In experiments on Sr2TiO4 (I4/mmm), the electronic permittivity is 4.5 (powder, infrared reflectivity fit). When Ruddlesden-Popper Sr2TiO4 is calculated with r2SCAN0, the electronic permittivity is 3.99.

We ran r2SCAN+D3 on Sr(N3)2 (space group Fddd) and found that its electronic permittivity is 2.87.

When ZnCr2O4 (space group Fd-3m) (on the r2SCAN+U structure) is calculated with PBEsol (remark: on the structure from r²SCAN+U), the electronic permittivity is 6.35.

We ran r2SCAN+D3 on LaPO4 (space group P21/c) and found that its electronic permittivity is 3.36.

As measured, CuGaS2 (I-42d) has an electronic permittivity of 6.15 (chalcopyrite). We ran B3LYP on chalcopyrite CuGaS2 and found that its electronic permittivity is 6.46.

In experiments on MgAl2O4 (Fd-3m), the electronic permittivity is 3 (from n squared). We ran PBEsol on MgAl2O4 spinel (space group Fd-3m) and found that its electronic permittivity is 3.12.

Experimentally, CdCr2S4 (Fd-3m) has an electronic permittivity of 7.84 (spinel, 79 K). We ran HSE06+D3 on spinel CdCr2S4 (space group Fd-3m) (remark: D3 may have made this false) and found that its electronic permittivity is 7.35.

We ran HSEsol on BaNd2Ti3O10 (space group P2_1/m) (remark: it relaxed far from the starting structure) and found that its electronic permittivity is 4.55.

When SrGa2O4 (space group P2_1/c) (crystal structure from r2SCAN with D4 dispersion) is calculated with r2SCAN, the electronic permittivity is 3.18.

In experiments on NaI (Fm-3m), the electronic permittivity is 3.08. We ran r2SCAN+D3 on rock salt NaI and found that its electronic permittivity is 3.21.

When hexagonal perovskite Ba5Ta4O15 is calculated with revPBE, the electronic permittivity is 4.64.

When double perovskite Ca2InNbO6 is calculated with LDA, the electronic permittivity is 4.81.